Computed values

We ran HSE on Ru2Ag (I4/mcm, No. 140) and found that its electronic density of states near the Fermi level (within about 0.2 eV) is 0.591 states/eV per atom.

We ran GAM on Al7Ru (Pmmm, No. 47) and found that its electronic density of states near the Fermi level (within about 0.2 eV) is 0.416 states/eV per atom.

When Cu5Au3 (Cmmm, No. 65) (external pressure of 6 GPa) is calculated with r2SCAN+SOC, the volume is 13.3 Å^3/atom.

We ran HSE on L21 AlCo2Ta (under biaxial strain of -2.25% in the (001) plane, other dimensions fixed) and found that its magnetic moment per atom is 0.50 μB per atom. Experiment gives unstrained AlCo2Ta (Fm-3m) a saturation moment per atom of 0.375 μB.